First-principles data

According to DFT (PBEsol), the (010) surface of Fr2Na3I5 (C2/m, #12) (4.9 Å thick film) has an ionization energy of 5.3 eV.
According to r2SCAN meta-GGA, Co6BSiGe (P-6, #174) has a net moment of 0.8 μB/atom.
According to r2SCAN meta-GGA, a substitutional S impurity (SSi) (site 1 of 3) in open-framework silicon (Si24) (1 out of 60) has a theoretical widest gap near the Fermi level of 0.298 eV and a theoretical gap between filled and empty levels of 0.000 eV. Experiment gives undoped Si (Si24, orthorhombic, Cmcm) a band gap of 1.3 eV (direct, approximate value).
At the HSE06 hybrid DFT level, the (100) surface of BaAu2GaGe (P4/nmm) (6.9 Å film) shows a density of states within about 0.2 eV of the Fermi level of 0.513 states/eV per atom.
At the r2SCAN meta-GGA level, the (11-20) surface of YScAsTe (R3m, #160) (4.0 Å thick film) shows a mean distance to the nearest neighbour of 2.665 Å, a distance between the film's outermost nuclei of 3.156 Å and a shortest distance between two atoms of 2.545 Å.
According to MACE-MPA-0 (machine-learned potential), O substituting for N (ON) in In4NP3 (Pmm2, #25) (1 out of 4) has a substitution energy of -2.6 eV.
According to r2SCAN+D3(BJ), Pb2CGe (R3m) (remark: doubtful: it includes the strain energy of another functional's geometry) has an energy of formation of 1.0 eV/atom.
According to r2SCAN meta-GGA, SnSi2Ge3 (C2/m, #12) has a lattice constant a of 17.71 Å, a lattice constant b of 4.069 Å, a lattice constant c of 8.130 Å, a density of 4.577 g/cm³, a mean distance to the nearest neighbour of 2.423 Å and a β of the conventional cell of 103.4 °.
At the r2SCAN meta-GGA level, CaRu2BSn2 (P4/mmm, #123) shows a density of states within about 0.4 eV of the Fermi level of 0.324 states/eV per atom.
At the PET-OMat-S (machine-learned potential) level, Sc2Ag3 (I4/mmm, #139) shows a shear modulus (Hill average) of 30.62 GPa, a Young's modulus (Hill average) of 81.47 GPa, an elastic constant C11 of 97.76 GPa, an elastic constant C12 of 75.96 GPa, an elastic constant C13 of 64.06 GPa and an elastic constant C33 of 116.0 GPa.
According to TM, Hg2Zn6Se5STe2 (P1) (far pair) (remark: doubtful: it includes the strain energy of another functional's geometry) has an interaction energy of the pair (negative for attraction) of -0.109 eV.
At the r2SCAN meta-GGA level, Cd substituting for Pd (CdPd) (8-fold site) in Mg3Pd4Al2 (P-3m1, #164) (1 out of 16) (remark: doubtful) shows a substitution energy of 1.8 eV.
According to DFT (PBEsol), the (010) surface of In2AlF6 (C2/m, #12) (3.6 Å thick film) has a surface energy of 0.3 J/m2.
According to r2SCAN+D3(BJ)-ATM, Mg6Pd5Sn (Immm) has an energy of formation of -0.6 eV/atom.
According to HSE06 hybrid DFT, the (10-11) surface of Nb10Ge7 (P-31m, #162) (8.4 Å thick film) has a density of states within about 0.2 eV of the Fermi level of 0.337 states/eV per atom.
According to PBEsol+DMFT, the (111) surface of Ta2Co6B (Fm-3m, #225) (12.7 Å thick film) has a largest lasting moment of a d shell in the paramagnet of 0.298 μB, a largest instantaneous moment of a d shell of 1.451 μB and a mass enhancement of the quasiparticles of 1.539.
According to r2SCAN meta-GGA, Ba substituting for Sr (BaSr) (15-fold site) in Sr3Cu4Al2 (C2/m, #12) (1 out of 9) has a density of states within about 0.4 eV of the Fermi level of 0.481 states/eV per atom.
According to SevenNet-0 (machine-learned potential), La4Ag2As4SO (Cm, #8) has an elastic Debye temperature of 205.4 K.
According to r2SCAN meta-GGA, the (001) surface of TiVO4 (P2_1/m, #11) (17.9 Å thick film) has a surface energy of 0.8 J/m2.
At the MACE-MPA-0 (machine-learned potential) level, Nb substituting for Ti (NbTi) (site 1 of 8) in Ti2Ta (P2_1/m, #11) (1 out of 32) shows a substitution energy of 0.0 eV.
According to DFT (PBEsol), Hf3Cu2Al7 (R-3m, #166) has a density of states within about 0.4 eV of the Fermi level of 0.359 states/eV per atom, a shear modulus (Hill average) of 86.84 GPa, a Young's modulus (Hill average) of 212.0 GPa, an elastic constant C11 of 236.1 GPa, an elastic constant C12 of 60.75 GPa and an elastic constant C13 of 74.93 GPa.
According to DFT (PBEsol), a (101) film of PtSi (about 8 Å thick) has a lattice constant a of 8.217 Å, a lattice constant b of 9.424 Å, a mean distance to the nearest neighbour of 2.362 Å and a height between the outermost atoms of 7.159 Å.
According to MACE-MPA-0 (machine-learned potential), LaAsTe (Pnma) has a volume of 29 Å³/atom. Experiment gives it a volume of 28.05 Å³/atom (153 K, diffraction).
At the DFT-LDA level, the (110) surface of TiNbMnRu (P4mm, #99) (19.3 Å thick film) (remark: doubtful: it includes the strain energy of another functional's geometry) shows a surface energy of 2.9 J/m2.
At the DFT-LDA level, Ba substituting for Sr (BaSr) in cubic perovskite cesium strontium fluoride (1 out of 8) (remark: doubtful: it includes the strain energy of another functional's geometry) shows a substitution energy of 0.9 eV.
At the TASK level, the (100) surface of LaBS3 (P2_1/m, #11) (5.0 Å thick film) shows an ionization energy of 5.9 eV.
According to r2SCAN+rVV10, SrGeF6 (strontium hexafluorogermanate) (Fm-3m, #225) has a mean electron mass of 0.63 m_e.
According to HSE06 hybrid DFT, the (001) surface of SrLaCo (Cmcm, #63) (3.9 Å thick film) has a density of states within about 0.2 eV of the Fermi level of 0.732 states/eV per atom.
According to DFT (PBEsol), Al substituting for Ge (AlGe) (site 3 of 3) in ordered RhGe0.75Si0.25 (Pm, #6) (1 out of 12) has a substitution energy of -0.3 eV.
At the DFT (PBEsol) level, the (100) surface of YMn2PN (Cmcm, #63) (7.1 Å thick film) shows a net moment of 0.5 μB/atom.
At the r2SCAN meta-GGA level, Sn3PbF12 (P4/mmm, #123) (remark: doubtful: the cell's symmetry or starting geometry may have kept it from a lower structure) shows a mean electron mass of 0.55 m_e.
According to BEEF-vdW, a neutral vacant Ga site (VGa) (next to 2 Ga and 8 Nb) in Nb10Ga3Sn3 (P1, #1) (32 atoms/cell) has a density of states within about 0.4 eV of the Fermi level of 0.702 states/eV per atom.